Calculated properties

trigonal InGa₃N₄ (indium gallium nitride) (P3m1, #156), Si_Ga (site 1 of 3), substituted fraction x = 1/12
functional: vdW-DF-cx
computed largest energy gap near the Fermi level: 0.787 eV
computed gap between the highest occupied and lowest unoccupied levels: 0.000 eV
measured: InGa3N4 (alloy, P63mc): band gap 2.55 eV (film, 105 nm, 295 K, optical transmission)

monoclinic GeSi₅N₈ (Pm, #6), neutral Krᵢ, 28-atom supercell
functional: r2SCAN
computed largest energy gap near the Fermi level: 4.639 eV
computed gap between the highest occupied and lowest unoccupied levels: 4.639 eV

moissanite-6H (silicon carbide), P_Si (site 1 of 3), 16.7% P-doped
functional: r2SCAN
remark: doubtful
computed largest energy gap near the Fermi level: 1.342 eV
measured: undoped SiC (6H, P63mc): band gap 2.86 eV (300 K)

rhombohedral CdBe₃SSe₃ (R3m, #160), Sb_S, substituted fraction x = 1/4
functional: rev-vdW-DF2
computed largest energy gap near the Fermi level: 1.612 eV
computed gap between the highest occupied and lowest unoccupied levels: 0.000 eV

Cs2Mn3S4 (Ibam)
functional: optB88-vdW
remark: not the ground state
computed largest energy gap near the Fermi level: 0.294 eV
computed gap between the highest occupied and lowest unoccupied levels: 0.294 eV

monoclinic Ge₃Si₃N₈ (Pm, #6), Al_Ge (site 3 of 3), 16.7% Al-doped
functional: RPBE+D3
remark: doubtful: the moment doesn't fit the electron count, so bands are partly filled on this k-mesh
computed largest energy gap near the Fermi level: 3.085 eV
computed gap between the highest occupied and lowest unoccupied levels: 0.000 eV

spinel CdIn2O4 (Fd-3m), neutral O vacancy, 28-atom cell
functional: HSE06@PBE
computed largest energy gap near the Fermi level: 0.677 eV
computed gap between the highest occupied and lowest unoccupied levels: 0.620 eV

orthorhombic Al₂PSb (Ima2, #46)
functional: HSE06@PBE
computed largest energy gap near the Fermi level: 0.896 eV
computed gap between the highest occupied and lowest unoccupied levels: 0.896 eV

rhombohedral In₂Ga₂P₃As (R3m, #160), neutral In_Ga (next to 1 As and 3 P), 32-atom supercell
functional: r2SCAN
computed largest energy gap near the Fermi level: 0.659 eV
computed gap between the highest occupied and lowest unoccupied levels: 0.659 eV

wurtzite zinc selenide
functional: PBE
computed largest energy gap near the Fermi level: 1.195 eV
computed gap between the highest occupied and lowest unoccupied levels: 1.195 eV
measured: band gap 2.8 eV (wurtzite, 300 K, direct)

trigonal Tl₃Al₃P₃SbAs₂ (P31m, #157), neutral V_As, 36-atom supercell
functional: HSEsol
remark: doubtful: the step to a band edge, which was taken from another method's bands, may not hold here
computed largest energy gap near the Fermi level: 0.628 eV
computed gap between the highest occupied and lowest unoccupied levels: 0.000 eV

HfGe2TiO8 (Pmm2), Cl substituting for O (site 4 of 8), 6.25% Cl
functional: optB88-vdW
computed largest energy gap near the Fermi level: 1.314 eV
computed gap between the highest occupied and lowest unoccupied levels: 0.000 eV

rutile tin dioxide (P4₂/mnm, #136), In_Sn, substituted fraction x = 1/8
functional: PBEsol
computed largest energy gap near the Fermi level: 0.804 eV
computed gap between the highest occupied and lowest unoccupied levels: 0.000 eV
measured: undoped SnO2 (rutile, P42/mnm): band gap 3.8 eV (powder, UV-vis-NIR diffuse reflectance)

rhombohedral CdMnS₂ (cadmium manganese sulfide) (R3m, #160), In_Mn, 25% In-doped
functional: B3LYP
remark: doubtful: the moment doesn't fit the electron count, so bands are partly filled on this k-mesh
computed largest energy gap near the Fermi level: 0.639 eV
computed gap between the highest occupied and lowest unoccupied levels: 0.000 eV
total spin moment per cell: 14.25 μB
largest local magnetic moment (spin contribution): 4.355 μB
measured: undoped Mn0.5Cd0.5S (alloy): optical gap 2.24 eV (powder, direct-gap plot, (αhν)^2, diffuse reflectance Tauc plot)

cubic Sn₃SiC₄ (P-43m, #215)
functional: HSE06
computed largest energy gap near the Fermi level: 2.387 eV
computed gap between the highest occupied and lowest unoccupied levels: 2.387 eV

CdZn4S4Se (Cm)
functional: RPBE
computed largest energy gap near the Fermi level: 0.851 eV
computed gap between the highest occupied and lowest unoccupied levels: 0.851 eV

Ge3Si5 (R3m), neutral Si-on-Ge antisite (site 3 of 3), 32-atom cell
functional: HSE06@PBE
computed largest energy gap near the Fermi level: 1.123 eV
computed gap between the highest occupied and lowest unoccupied levels: 1.123 eV

trigonal HfZrS₄ (hafnium zirconium sulfide) (P-3m1, #164), neutral Oᵢ, (0001)-oriented, in-plane biaxial strain of +1.5%, supercell size 24 atoms
functional: r²SCAN+rVV10
computed largest energy gap near the Fermi level: 1.105 eV
computed gap between the highest occupied and lowest unoccupied levels: 1.105 eV

trigonal Mo₂SSe₃ (P3m1, #156), neutral Sᵢ, 24-atom supercell
functional: r²SCAN+rVV10
computed largest energy gap near the Fermi level: 0.390 eV
computed gap between the highest occupied and lowest unoccupied levels: 0.390 eV

alpha-beryllium chloride
functional: PBE+D3(BJ)
computed largest energy gap near the Fermi level: 6.544 eV
computed gap between the highest occupied and lowest unoccupied levels: 6.544 eV

monoclinic strontium titanate (SrTiO₃) (Cm, #8), (11-20) biaxial strain, ε_∥ = +0.75%
functional: HSE03
computed largest energy gap near the Fermi level: 3.322 eV
computed gap between the highest occupied and lowest unoccupied levels: 3.322 eV
measured: unstrained SrTiO3 (cubic perovskite, Pm-3m): band gap 3.2 eV

trigonal Mg₂CdZnTe₄ (magnesium cadmium zinc telluride) (P3m1, #156)
functional: HSE06@PBE
computed largest energy gap near the Fermi level: 1.827 eV
computed gap between the highest occupied and lowest unoccupied levels: 1.827 eV

hexagonal MgZnO₂ (magnesium zinc oxide) (P-6m2, #187), Ga_Mg, substituted fraction x = 1/8
functional: vdW-DF-cx
computed largest energy gap near the Fermi level: 1.200 eV
computed gap between the highest occupied and lowest unoccupied levels: 0.000 eV
measured: Mg0.5Zn0.5O (alloy): band gap 4.5 eV (film)

trigonal AlBN₂ (P3m1, #156), neutral V_N (next to 1 B), 36-atom supercell
functional: HSEsol
computed largest energy gap near the Fermi level: 2.834 eV
computed gap between the highest occupied and lowest unoccupied levels: 1.525 eV
total spin moment per cell: 1 μB
largest local magnetic moment (spin contribution): 0.269 μB